First-principles data

Task: estimate the DFT-PBEsol result for hexagonal AlYO₃ [P6₃/mmc] (at a pressure of 4 GPa).
Answer: volume 11.4 Å^3/atom
As measured, AlYO3 (P63/mmc) at ambient pressure has a volume of 12.34 Å³/atom (diffraction).

Task: estimate the DFT-PBEsol result for CsCl-type AlNi.
Answer: volume 11.8 Å^3/atom
In the lab, it shows a volume of 11.96 Å³/atom (diffraction).

Q: What does DFT-PBEsol give for WC-type NbN?
A: The volume is 10.6 Å^3/atom.
When it is measured, the volume is 10.44 Å³/atom (diffraction).

Task: estimate the DFT-PBEsol result for orthorhombic CoMgF₄ [Cmmm].
Answer: volume 11.3 Å^3/atom

Task: estimate the PET-OMAD-S (machine-learned potential) result for ZrTi4Nb3N8 [R3m] (at 20 GPa).
Answer: volume 9.4 Å^3/atom

Task: estimate the DFT-r2SCAN result for AgIn [Pm-3m].
Answer: volume 20.7 Å^3/atom

Q: What does DFT-r2SCAN give for LiReO4 [Fd-3m]?
A: The volume is 13.6 Å^3/atom.
Experiment gives LiReO4 (P-1) a volume of 14.47 Å³/atom (diffraction).

Task: estimate the PBE+D3(BJ) result for trigonal ordered Hf₀.₅Zr₀.₅S₂ [P3̄m1] (ε_[11̄00] = -4.5%, uniaxial).
Answer: volume 21.0 Å^3/atom

Task: estimate the MACE-MPA-0 (machine-learned potential) result for YSc2Al2As5 [R3m].
Answer: volume 20.6 Å^3/atom

Q: What does DFT-PBEsol give for trigonal AlBaSiH [P3m1]?
A: The volume is 20.3 Å^3/atom.

Task: estimate the GFN1-xTB (tight binding) result for tetragonal ordered Ge₀.₇₅Si₀.₂₅ [P4̄m2].
Answer: volume 23.7 Å^3/atom

Task: estimate the DFT-PBE result for tetragonal Mn₂BaAs₂ [I4/mmm] (spins antiparallel between neighbouring (100) planes).
Answer: volume 22.5 Å^3/atom